Computed values

[B3LYP] L12 TmIn3: volume per atom = 25.4 A^3/atom; vs measured: volume 23.53 Å³/atom (diffraction)
[r2SCAN+D4] VCo3 in P6_3/mmc: volume per atom = 10.8 A^3/atom; vs measured: VCo3 (P6/mmm): volume 11.21 Å³/atom (diffraction)
[SCAN] B20 manganese monosilicide: volume per atom = 11.7 A^3/atom; vs measured: volume 11.82 Å³/atom (diffraction)
[GGA-PBE] ZrGeTe4 in Cmc2_1: volume per atom = 32.2 A^3/atom; vs measured: volume 29.04 Å³/atom (150 K, diffraction)
[GGA-PBE] ZrGeO4 in I41/a: volume per atom = 10.8 A^3/atom; vs measured: volume 10.41 Å³/atom (diffraction)
[r2SCAN+D4] CsNbB2O6 in Pmn2_1: volume per atom = 14.6 A^3/atom; vs measured: volume 14.58 Å³/atom (diffraction)
[GGA-PBEsol] NaGe3P3 in Pmc2_1: volume per atom = 22.3 A^3/atom; vs measured: volume 22.51 Å³/atom (93 K, diffraction)
[GGA-PBE] tetragonal dimanganese boride: volume per atom = 8.9 A^3/atom; vs measured: volume 9.29 Å³/atom (diffraction)
[optB88-vdW] zinc-blende cadmium selenide in F-43m: volume per atom = 29.4 A^3/atom; vs measured: CdSe (P63mc): volume 28.05 Å³/atom (diffraction)
[GGA-PBEsol] La4Cu6MnS10 in P-1: volume per atom = 18.5 A^3/atom; vs measured: volume 19.36 Å³/atom (diffraction)
[HSE06] IrSn2 in Fm-3m: volume per atom = 21.1 A^3/atom; vs measured: volume 21.22 Å³/atom (diffraction)
[LDA] half-Heusler titanium cobalt antimonide: volume per atom = 16.0 A^3/atom
[r²SCAN] beta-NaFeO2-type lithium thioindate: volume per atom = 22.9 A^3/atom; vs measured: volume 22.43 Å³/atom (diffraction)
[r2SCANh] KAg2SbS3 in P-1: volume per atom = 25.1 A^3/atom; vs measured: volume 24.70 Å³/atom (293 K, diffraction)
[HSE06+D3] Ba2TiO4 in P21/c: volume per atom = 17.1 A^3/atom; vs measured: volume 17.61 Å³/atom (diffraction)
[r2SCAN+D4] potassium metavanadate in Pbcm: volume per atom = 15.4 A^3/atom; vs measured: volume 15.87 Å³/atom (diffraction)